{"compound": "Au2AgSn", "space_group": "Amm2, #38", "method": "PW91", "calculated electronic band gap [eV]": 0.00}
{"compound": "W2MoSi6", "space_group": "C2/m, #12", "method": "LDA", "calculated electronic band gap [eV]": 0.00}
{"compound": "In3AlP3As", "space_group": "Aem2, #39", "system": "+1% strain applied along the [010] axis", "method": "GGA-PBEsol", "calculated electronic band gap [eV]": 0.87}
{"compound": "RuPdZnPb", "space_group": "P4mm, #99", "system": "ε_biax = -1.6% in the (001) plane", "method": "GGA-PBE", "calculated electronic band gap [eV]": 0.00}
{"compound": "HfSiO4", "space_group": "Cmmm, #65", "system": "ε_biax = -1% in the (001) plane", "method": "PBE0@PBE", "calculated electronic band gap [eV]": 4.51, "lab value": "unstrained HfSiO4 (amorphous): band gap = 6.0 eV"}
{"compound": "TiOSe", "space_group": "F-43m, #216", "system": "using the ZrOSe cell parameters", "method": "HSE03", "calculated electronic band gap [eV]": 0.82}
{"compound": "ordered Hf0.75Ti0.25O2", "space_group": "Cmmm, #65", "method": "HSE", "calculated electronic band gap [eV]": 3.22}
{"compound": "BiAlO3", "space_group": "P6_3/mmc, #194", "method": "GW (G0W0 from PBEsol)", "calculated electronic band gap [eV]": 2.22}
{"compound": "wurtzite GaP", "space_group": "P6_3mc, #186", "method": "GW (G0W0 from PBE)", "calculated electronic band gap [eV]": 1.90, "lab value": "GaP (P63mc): band gap = 2.19 eV (nanostructure, film, 10 K, photoluminescence excitation)"}
{"compound": "LiCuMn2O4", "space_group": "P-1, #2", "system": "ε_biax = -1.2% in the (001) plane", "method": "GGA-PBE", "calculated electronic band gap [eV]": 0.29}
{"compound": "hexagonal FeSe", "space_group": "P6_3/mmc, #194", "method": "HSE", "calculated electronic band gap [eV]": 0.00}
{"compound": "demicheleite-(Br) (BiSBr)", "space_group": "Pnma, #62", "method": "r2SCAN+D4", "calculated electronic band gap [eV]": 2.24, "lab value": "band gap = 1.95 eV (experimental value quoted from Springer Materials)"}
{"compound": "GeSiAs2O", "space_group": "Cc", "system": "-3.6% biaxial strain in the (100) plane, other dimensions held", "method": "HSE06@PBE", "calculated electronic band gap [eV]": 0.99}
{"compound": "ordered Sn0.2Si0.8C", "space_group": "P3m1, #156", "method": "HSE06@PBE", "calculated electronic band gap [eV]": 1.71}
{"compound": "In2GaBi3", "space_group": "C222, #21", "system": "ε_biax = -0.8% in the (100) plane", "method": "PBE+D3(BJ)", "calculated electronic band gap [eV]": 0.00}
{"compound": "Ge4SSe2Te", "space_group": "Pm, #6", "system": "+0.5% strain applied along the [010] axis", "method": "HSE06@PBE", "calculated electronic band gap [eV]": 0.88}
{"compound": "BaSrTi2O6", "space_group": "Amm2", "system": "at 6 GPa", "method": "GGA-PBEsol", "calculated electronic band gap [eV]": 1.86, "lab value": "Ba0.5Sr0.5TiO3 (alloy, Pm-3m): optical gap = 3.2 eV (film, spin-coated at 8000 rpm on Si(100), annealed 850 C, reflectance Tauc plot)"}
{"compound": "HfZr2CN2", "space_group": "P3m1, #156", "method": "revTPSS", "calculated electronic band gap [eV]": 0.00}
{"compound": "ordered Ge0.25Si0.75O2", "space_group": "P3, #143", "method": "mBJ", "calculated electronic band gap [eV]": 7.60}
{"compound": "SrWO4", "space_group": "I4_1/amd, #141", "system": "using the CaWO4 cell parameters", "method": "HSE06@PBE", "calculated electronic band gap [eV]": 6.34}
{"compound": "ScB3N4", "space_group": "Imm2, #44", "method": "LDA", "calculated electronic band gap [eV]": 0.31}
{"compound": "Be12V", "space_group": "I4/mmm", "system": "+1% biaxial strain in the (001) plane, other dimensions held", "method": "LDA", "calculated electronic band gap [eV]": 0.00, "lab value": "unstrained Be12V (I4/mmm): band gap = 0 eV (a metal, no gap)"}
{"compound": "ZrSSe", "space_group": "C2/m", "method": "GLLB-SC", "calculated electronic band gap [eV]": 1.13, "lab value": "ZrSSe (alloy, P-3m1): band gap = 1.32 eV (optical absorption)"}
{"compound": "ZnCdAl4Se8", "space_group": "C2, #5", "method": "HSE06@PBE", "calculated electronic band gap [eV]": 3.05}